Computed values

When Zn3Ga2Se6 [P3m1] is calculated with r2SCAN+rVV10, the ΔEf is -0.7 eV/atom.
When Ca3PdV12O32 [P-1] is calculated with HSE06, the volume per atom is 13 Å3/atom.
When sodium silicide [C2/c] is calculated with a fit to the RPA's screening (on r2SCAN's bands), the inverse range of the dielectric screening is 1.06 Å⁻¹.
We ran HSE06 with spin-orbit coupling where it matters, at 300 K on chalcopyrite silver aluminum telluride and found that its HSE06 hole DOS mass is 0.47 m_0.
We ran r2SCAN on the Ba2Cu2Cd2S5(001) surface [C2/m] and found that its ionization energy is 5.0 eV.
We ran HSE06 on orthorhombic magnesium germanium nitride [Pna21] and found that its ΔEf is -0.6 eV/atom.
When TbHfN2 [R-3m] is calculated with r2SCAN, the G is 163 GPa and the elastic modulus is 394 GPa.
We ran r2SCAN on the (112) surface of Y16Al15TiO48 [P-1] and found that its surface energy per unit area is 1.6 J m⁻².
We ran r2SCANh on Ca8Mg8(NO4)(AsO4)7F8 [C2] and found that its ΔEf is -2.6 eV/atom.
We ran r2SCAN, against HSE06's band edges on an In substitutional on Si in α-silicon nitride [P31c] and found that its acceptor ionization energy is 1.00 eV, its ionisation energy of the defect's deepest level with respect to the closer band edge is 1.00 eV, its defect emission peak energy is 4.34 eV and its classical energy barrier to non-radiative capture at the defect is 5.91 eV.
When SrCd2Sb2 [P-3m1] is calculated with HSE06 with spin-orbit coupling, the computed energy gap is 0.4 eV.
We ran r2SCAN on the Ta5Ga3(213) surface [I4/mcm] and found that its surface energy per unit area is 2.4 J m⁻².
We ran r2SCAN+rVV10 on the InGaAl2O6(010) surface [Cm] and found that its semilocal IP is 7.77 eV and its electron affinity χ from a semilocal functional is 4.31 eV.
We ran r2SCAN+rVV10 on the (131) surface of CsHgScTe3 [Cmcm] and found that its surface energy per unit area is 0.4 J m⁻².
When hausmannite (manganese(II,III) oxide) is calculated with r2SCAN, the volume per atom is 11 Å3/atom. In experiments on it, the volume is 11.22 Å³/atom (diffraction).
We ran r2SCAN+rVV10 on the (010) surface of Y4Mo4O11 [Pbam] and found that its surface energy per unit area is 1.8 J m⁻².
We ran r2SCAN on Fe6Co [R-3m] and found that its G is 67 GPa and its elastic modulus is 180 GPa.
When Y2ScN3 [C2/c] is calculated with HSE06, the computed lowest direct bandgap is 1.60 eV, the computed band-gap energy (incl. SOC) is 0.99 eV, the volumetric mass density is 5.44 g cm⁻³ and the energy above the lowest-energy combination of other phases is 56 meV/atom.
We ran r2SCAN on the Yb5Si3(102) surface [I4/mcm] and found that its surface energy per unit area is 1.0 J m⁻².
When a C substitutional on As in Sr3Al2As4 [C2/c] is calculated with r2SCAN+rVV10, against HSE06's band edges, the deepest-level depth for C is 0.18 eV and the carbon acceptor depth relative to the valence band edge is 0.18 eV.
We ran r2SCAN+rVV10 on Ca2ZnBi2 [Cmc21] and found that its B0 is 36 GPa.
We ran a fit to the RPA's screening (on r2SCAN's bands) on Ga5As3Te3 [Cm] and found that its inverse range of the dielectric screening is 1.18 Å⁻¹.
We ran r2SCAN on MoCoP2 [P63/mmc] and found that its B0 is 220 GPa.
When the TiCu6Zn(112) surface [C2/m] is calculated with RPBE (remark: relaxed again to a volume 9% larger than its try's), the ΔE_ads(CO) at the RPBE level is -1.26 eV.